compound, space group, case, functional, remark, result, measured
GeSi3, P-4m2, -, HSE06@PBE, -, theoretical lowest direct band-gap energy E_dir 1.212 eV, -
Mn2FeCo, Immm, biaxially strained by +2.4% in the (001) plane, r²SCAN, -, electronic density of states near the Fermi level (within about 0.2 eV) 0.645 states/eV per atom; average vF 3.410 10⁵ m/s; spin polarization near the Fermi level -46.81 %; largest local spin magnetic moment μ_spin 3.347 μB, -
Ca2H2ClBr, P4mm, -, r²SCAN+D3(BJ), -, lowest Γ-point phonon frequency excluding acoustic modes (imaginary reported as negative) 113.2 cm⁻¹, -
HfZrO4, P-4m2, -, LAK, -, theoretical lowest direct band-gap energy E_dir 4.988 eV, -
Ga4PAs2Sb, P3m1, -, GGA-PBEsol, -, length of lattice vector a 4.033 Å; lattice parameter c 13.31 Å; theoretical density 5.151 g/cm3; mean NN distance 2.442 Å, -
W2Mo2S3Se5, Cm, "under biaxial strain of +2% in the (100) plane, other dimensions fixed", optB88-vdW, -, conduction-band effective mass 0.56 m₀, -
RuNiPt2, P4/mmm, -, GGA-PBE, -, theoretical density 15.96 g/cm3; mean NN distance 2.645 Å; length of lattice vector a 3.277 Å; lattice parameter c 5.328 Å; average nearest-neighbor distance at the 14-coordinate Pt site 2.844 Å, -
rock salt lithium chloride, -, -, GGA-PBEsol, without LO-TO splitting, ω_max(Γ) 209 cm⁻¹, "LiCl (Fm-3m): highest zone-centre phonon = 201 cm⁻¹ (film, far-infrared transmission)"
In4Sb3P, P-43m, -, r²SCAN, doubtful: the gap is so narrow that the bands may be crossed or inverted, theoretical lowest direct band-gap energy E_dir 0.051 eV, -
In4As3Sb, Cm, biaxially strained by -1% in the (001) plane, GGA-PBEsol, -, E(ε) − E(0) 1.633 meV/atom; average of the two in-plane principal stresses (tension taken as positive) -0.878 GPa, -
1T-titanium diselenide, P-3m1, -, DFT-LDA, -, volume per atom 19.7 Å³/atom, volume = 21.80 Å³/atom (diffraction)
scheelite-type NaO4I, I4_1/a, biaxially strained by +1.5% in the (001) plane, GGA-PBE, without LO-TO splitting, ω_max(Γ) 796 cm⁻¹, "unstrained NaO4I (I41/a): highest zone-centre phonon = 847.3 cm⁻¹ (powder, 293 K, Raman)"
defect chalcopyrite zinc gallium selenide, -, -, r²SCAN, -, orientationally averaged effective hole mass (harmonic average) 0.348 m₀, -
V6PN2, P-31m, "P-31m site ordering, fraction of unlike pairs = 33%", MS2, -, electronic density of states near the Fermi level (within about 0.4 eV) 0.714 states/eV per atom, -
TaSiC2, R3m, -, RPBE, -, formation enthalpy 0.04 eV/atom, -
Au9HgSn2, C2, biaxially strained by +3% in the (001) plane, r²SCAN, -, electronic density of states near the Fermi level (within about 0.4 eV) 0.284 states/eV per atom; E(ε) − E(0) 6.266 meV/atom; average of the two in-plane principal stresses (tension taken as positive) 1.387 GPa, -
NbPI, P-6m2, fixed NbPBr cell, PBE+D3(BJ), -, lowest Γ-point phonon frequency excluding acoustic modes (imaginary reported as negative) 47.90 cm⁻¹, -
SnO, Pmn21, -, rev-vdW-DF2, -, formation enthalpy -1.37 eV/atom, "SnO (P4/nmm): formation enthalpy = -68.4 kcal/mol, or -1.48 eV/atom (single crystal, 298 K)"
GeSi2N4, R3m, "+3% strain along the [0001] axis, no transverse cell relaxation", GGA-PBE, -, low-frequency dielectric constant 14.7, -
Ga3AsP2O12, C2, +1.6% biaxial strain in the (100) plane, GGA-PBEsol, without LO-TO splitting, ω_max(Γ) 1155 cm⁻¹, -
MgSnSSe, P-6m2, -, PBE0@PBE, -, theoretical lowest direct band-gap energy E_dir 1.916 eV, -
SnSi7Ge8, P-4m2, [001]–[100] shear strain: +3%, B3LYP, -, theoretical lowest direct band-gap energy E_dir 1.411 eV, -
SnSe2O6, Pa-3, -, GGA-PBE, -, volume per atom 16.3 Å³/atom, -
Ba3Al2Sn2, Immm, +2.4% biaxial strain in the (001) plane, GGA-PBEsol, -, volume per atom 35.8 Å³/atom, unstrained Ba3Al2Sn2 (Immm): volume = 35.41 Å³/atom (diffraction)
Fe2Ni, I4/mmm, -, WC, -, volume per atom 11.0 Å³/atom, -
ZrTiS4, P-3m1, -, PBE+D3(BJ), -, volume per atom 20.0 Å³/atom, -
SnCuO2, P4mm, -, GGA-PBEsol, -, electronic density of states near the Fermi level (within about 0.2 eV) 0.476 states/eV per atom; average vF 3.082 10⁵ m/s, -
InGaSe2, P3m1, -1.5% uniaxial strain parallel to [11-20], rev-vdW-DF2, -, conduction-band effective mass 0.07 m₀, -
Mn5B2Si, I4/mcm, -, r²SCAN, -, theoretical density 6.640 g/cm3; mean NN distance 2.128 Å; length of lattice vector a 5.584 Å; lattice parameter c 10.41 Å; average distance from the Mn site to the atoms in its nearest-neighbour shell 2.320 Å, "a = 5.61, c = 10.44 Å (powder)"
1T-platinum diselenide, -, biaxially strained by -4.5% in the (0001) plane, rev-vdW-DF2, doubtful: it relaxed to a cell whose proportions differ from the given one's by over 8%, E(ε) − E(0) 43.81 meV/atom; average of the two in-plane principal stresses (tension taken as positive) -6.954 GPa, -
hcp copper, P6_3/mmc, biaxially strained by +2.4% in the (11-20) plane, ADP (force field), -, lowest Γ-point phonon frequency excluding acoustic modes (imaginary reported as negative) 93.85 cm⁻¹, -
Ti3Ta2Ru4Cu, P4mm, biaxially strained by -0.8% in the (001) plane, MACE-MPA-0 (machine-learned potential), -, volume per atom 15.0 Å³/atom, -